Simulation summary

tetragonal BaIn2O4 (I4_1/amd) by r2SCAN+D3(BJ)-ATM → formation energy -2.1 eV per atom
chalcopyrite zinc germanium arsenide, (110) plane strained biaxially by +3.6%, remaining dimensions unchanged by r²SCAN (remark: without LO-TO splitting) → highest zone-center phonon 254 cm⁻¹; vs experimental value: unstrained ZnGeAs2 (I-42d): highest zone-centre phonon 276 cm⁻¹ (room-temperature micro-Raman)
Lu3O4Br (P4/mmm) by HSE06 → theoretical smallest direct gap 2.979 eV
tetragonal ordered Ge0.75Si0.25 (P-4m2) by PET-OMAD-S (machine-learned potential) → volume 22 Å³ per atom
Ti2WAl9 (Fmmm) by PBEsol → density of states within about 0.4 eV of the Fermi level 0.299 states/eV per atom, shear modulus (Hill average) 103.0 GPa, Young's modulus (Hill average) 243.2 GPa, Poisson's ratio (Hill average) 0.181, longitudinal speed of sound in a polycrystal 7.457 km/s, transverse speed of sound in a polycrystal 4.654 km/s
trigonal Ga2AlP3 (P3m1), (0001)-plane biaxial strain: -1% by r²SCAN → volume 20 Å³ per atom
CaY2Pt3 (P4/mmm) by r²SCAN → density of states within about 0.2 eV of the Fermi level 0.451 states/eV per atom, Drude plasma energy (mean over directions) 6.279 eV, Drude plasma energy (in the basal plane) 6.316 eV, Drude plasma energy (along c) 6.204 eV, resistivity times mean free path, ρλ (mean over directions) 10.84 10⁻¹⁶ Ω m², resistivity times mean free path, ρλ (in the basal plane) 10.51 10⁻¹⁶ Ω m²
tetragonal ordered Sc0.75In0.25N (P4/mmm), ε_[001] = +1.5%, uniaxial by MACE-MPA-0 (machine-learned potential) → energy relative to the unstrained cell 2.101 meV/atom, uniaxial stress, positive in tension 3.655 GPa
rhombohedral GaAl4P4Bi (R3m) by r²SCAN → volume 22 Å³ per atom
tetradymite (Te2Bi2S) by r2SCAN+D3(BJ) → volume 32 Å³ per atom; vs experimental value: volume 32.48 Å³/atom (diffraction)
cubic La7In (Fm-3m), ε_[110] = +3%, uniaxial by HSE06 → density of states within about 0.2 eV of the Fermi level 1.131 states/eV per atom, energy relative to the unstrained cell 2.152 meV/atom, uniaxial stress, positive in tension 0.743 GPa
orthorhombic WRhO4 (Cmmm), fixed WCrO4 cell by PBEsol+DMFT → largest lasting moment of a d shell in the paramagnet 0.030 μB, largest instantaneous moment of a d shell 1.063 μB, mass enhancement of the quasiparticles 1.024
Al2Se3 (Cc), -1% biaxial strain in the (001) plane by r²SCAN → longest distance from Al to its first shell of neighbours 2.449 Å, strain normal to the (001) plane 0.358 %
Pb3MgSeTe3 (Amm2) by r²SCAN → lowest optical phonon at the zone centre (negative if imaginary) 27.92 cm⁻¹
hexagonal Cu3Ag3Al2 (P-62m), fixed Au3Ag3Al2 cell by r²SCAN → phonon-limited resistivity at 300 K 16 μΩ cm
α-PbO2-type germanium dioxide (Pbcn), (001)-plane biaxial strain: +0.75% by PET-MAD-S 1.6+D3(BJ) (machine-learned potential) → energy relative to the unstrained cell 1.431 meV/atom, mean in-plane stress, positive in tension 3.355 GPa
trigonal Ga2AlP2As (P-3m1) by HSE06 → lowest optical phonon at the zone centre (negative if imaginary) 62.47 cm⁻¹
triclinic InPS3Se (P1), +3% strain along [001], no Poisson relaxation by r²SCAN → lowest optical phonon at the zone centre (negative if imaginary) 62.51 cm⁻¹, mean electronic relative permittivity 5.272, long-wavelength refractive index (mean over directions) 2.296
orthorhombic Ba2Pt2SnSbGe4 (Amm2) by PBEsol → transverse speed of sound in a polycrystal 2.128 km/s, elastic Debye temperature 248.8 K
Na2CdCl2Br2 (I4/mmm) by WC → formation energy -1.4 eV per atom
tetragonal ZrTaSn (P4/nmm) by r²SCAN → density of states within about 0.2 eV of the Fermi level 0.466 states/eV per atom, Drude plasma energy (mean over directions) 3.880 eV, Drude plasma energy (in the basal plane) 4.400 eV, Drude plasma energy (along c) 2.537 eV, resistivity times mean free path, ρλ (mean over directions) 18.39 10⁻¹⁶ Ω m², resistivity times mean free path, ρλ (in the basal plane) 15.32 10⁻¹⁶ Ω m²
tetragonal Pt2Cu5Ni (I4/mmm), (100)-plane biaxial strain: +1% by HSE06 → theoretical band gap 0.0 eV
PdNi2Al (P4/mmm), -1% uniaxial strain along [001] by HSE06 → magnetic moment 0.3 μB per atom
InGa (Fd-3m) by PBEsol → volume 22 Å³ per atom